Calculated properties

Within MACE-MPA-0 (machine-learned potential), ZnScBi (P4/nmm) (remark: doubtful: it relaxed to a cell whose proportions differ from the given one's by over 8%) is found to have a mean atomic volume of 24 Å3/atom.
tetragonal V<sub>2</sub>CoIrSi<sub>2</sub> (P-4m2, #115) (under uniaxial strain of -2% in the [110] direction) was studied in PET-MAD-S 1.6 (machine-learned potential), where its mean atomic volume equals 14 Å3/atom.
In the lab, unstrained GeO2 (P42/mnm) shows a volume of 9.26 Å³/atom (diffraction). Within rigid-ion Morse (force field), alpha-PbO2-type germanium(IV) oxide (biaxial ε<sub>∥</sub> = -3%, (010) plane) is found to have a mean atomic volume of 9 Å3/atom.
In the lab, AlAs (F-43m) shows a volume of 22.67 Å³/atom (diffraction). NiAs-type aluminium arsenide was studied in BLYP, where its mean atomic volume equals 20 Å3/atom.
tetragonal Fe<sub>7</sub>AlN<sub>2</sub> (P4/mmm, #123) was studied in DFT-PBEsol, where its mean atomic volume equals 10 Å3/atom.
Within DFT-PBEsol, tetragonal Pd<sub>9</sub>NiAg<sub>2</sub> (P4/mmm, #123) is found to have a mean atomic volume of 15 Å3/atom.
rhombohedral CuHfF<sub>6</sub> (R-3, #148) was studied in DFT-PBEsol, where its mean atomic volume equals 15 Å3/atom.
Within DFT (LDA), tetragonal Ti₂SiSbTe₂ (P-4m2, tetragonal) is found to have a mean atomic volume of 20 Å3/atom.
monoclinic RhAg<sub>3</sub>Cu<sub>4</sub> (P2/m, #10) (biaxial ε<sub>∥</sub> = +2.4%, (001) plane) was studied in DFT-r2SCAN, where its mean atomic volume equals 14 Å3/atom.
In the lab, YSeF (Pnma) shows a volume of 21.28 Å³/atom (diffraction). Within SevenNet-0 (machine-learned potential), hexagonal yttrium selenide fluoride (P6<sub>3</sub>/mmc, #194) is found to have a mean atomic volume of 22 Å3/atom.
Measurements on unstrained InP (F-43m) find a volume of 25.27 Å³/atom (diffraction). Within DFT-PBEsol, B1 indium monophosphide (under uniaxial strain of +2.4% in the [110] direction) is found to have a mean atomic volume of 20 Å3/atom.
trigonal CsAgPtF<sub>6</sub> (P312, #149) was studied in PET-MAD-S 1.6 (machine-learned potential), where its mean atomic volume equals 21 Å3/atom.
NaBaVF6 (P312) was studied in DFT-PBEsol, where its mean atomic volume equals 16 Å3/atom.
Ta2Fe3Ni4 (C2/m) was studied in SevenNet-l3i5 (machine-learned potential), where its mean atomic volume equals 12 Å3/atom.
orthorhombic FeCuNi<sub>5</sub> (Imm2, #44) was studied in DFT-PBEsol, where its mean atomic volume equals 11 Å3/atom.
Within vdW-DF3-opt2, trigonal HfNbPtS<sub>6</sub> (P3m1, #156) is found to have a mean atomic volume of 20 Å3/atom.